DFT results

| Formula | Symmetry | System | Method | Remark | Ionization energy [eV] | lab value |
|---|---|---|---|---|---|---|
| LaTlSeTe(112̄0) | R3m, No. 160 | t_film = 6.7 Å | PBEsol | - | 4.14 | - |
| MgCoO₃(0001) | R3̄, No. 148 | t_film = 9.0 Å | HSE06 | - | 9.12 | - |
| V₂Se₃(010) | P1̄, No. 2 | t_film = 13.2 Å | r2SCAN | not the ground state | 5.15 | - |
| thallium(III) fluoride(010) | Pnma, No. 62 | t_film = 10.6 Å | PBEsol | - | 9.64 | - |
| ilmenite-type calcium stannate(101̄1) | - | t_film = 13.6 Å | HISS+SOC | - | 6.69 | CaSnO3 (Pnma): ionisation energy = 8.207 eV (film, 17 nm, in situ UPS) |
| Hf₄ZrS₅Se₅ | Cm, No. 8 | 2D slab, N = 2 layers | mBEEF | doubtful | 6.31 | - |
| Al₂WO₆(112̄0) | P3̄1m, No. 162 | t_film = 7.2 Å | PBEsol | doubtful: the cell's symmetry or starting geometry may have kept it from a lower structure | 7.13 | - |
| Ta₂SnO₆(110) | C2/m, No. 12 | t_film = 14.1 Å | LDA | - | 5.84 | - |
| CaGa2SiN4 | I-42m | (100) surface, 9.8 Å film | LDA | - | 5.56 | - |
| GdCuOSe | P4/nmm | (100) surface, 3.9 Å film | PBEsol | - | 4.06 | - |
| Ba₂SrS₃(101̄0) | P3̄m1, No. 164 | t_film = 7.6 Å | SCAN | - | 4.97 | - |
| ordered In₀.₂₅Ga₀.₇₅Se | Cm, No. 8 | 2D slab, number of layers: 1 | SCAN+rVV10 | doubtful | 6.11 | - |
| Cs2ReFBr5 | I4mm | (100) surface, 11.2 Å film | PBEsol | not the ground state | 5.25 | - |
| MgPb₃S₄(112̄0) | R3̄m, No. 166 | t_film = 8.1 Å | HISS | - | 5.51 | - |
| KZrF₅(001) | Immm, No. 71 | t_film = 9.1 Å | LDA | - | 9.74 | - |
| InAsF₆(112̄0) | R3̄, No. 148 | t_film = 7.6 Å | r2SCAN+SOC | - | 7.95 | - |
| Pb₆Se₅Te(010) | C2/m, No. 12 | t_film = 19.6 Å | HISS | - | 4.89 | - |
| Cd₅SSeTe₃(010) | Cm, No. 8 | t_film = 8.9 Å | TM | - | 5.55 | - |
| Cs₂PdSb₂(010) | Cmcm, No. 63 | t_film = 15.1 Å | PBEsol | - | 2.45 | - |
| yttrium(III) selenide(0001) | R3̄c, No. 167 | t_film = 9.6 Å | HSE06 | - | 7.33 | - |
| Cs₂AgRhF₆(110) | Fm3̄m, No. 225 | t_film = 9.3 Å | PBEsol | - | 4.98 | - |
| CaF2 | Fm-3m | (311) surface, 11.4 Å film | r2SCAN+D4 | - | 7.61 | CaF2 (Fm-3m): ionisation energy = 11.96 eV (printed as work function, counted from valence band top) |
| CdZnSeTe(010) | Cc, No. 9 | t_film = 4.3 Å | PBEsol | - | 5.60 | - |
| fergusonite lutetium niobate(010) | - | t_film = 5.4 Å | HISS+SOC | - | 8.93 | - |
| orthorhombic germanium monosulfide | - | 2D slab, N = 4 layers | PBE0@PBE | - | 5.45 | GeS (orthorhombic (GeS-type, Pnma)): ionisation energy = 5.7 eV (photoemission) |
| PbCd3S4 | Cm | (010) surface, 8.4 Å film | PBEsol | - | 5.33 | - |
| CaCuAs | P-6m2 | (11-20) surface, 10.2 Å film | HSE06 | - | 3.91 | - |
| BaBePH | P3m1 | (11-20) surface, 13.9 Å film | rVV10+SOC | - | 3.79 | - |
| YInI₆ | C2, No. 5 | 2D slab, N = 2 layers | HISS | - | 7.50 | - |
| Cs₅HBr₄(100) | I4/mmm, No. 139 | t_film = 10.1 Å | r2SCAN | - | 3.90 | - |
| ordered AuBr₀.₅I₀.₅ | - | 2D slab | HSE06 | doubtful | 5.30 | - |
| TaWReS₆ | - | 2D slab | r2SCAN+rVV10 | - | 5.90 | - |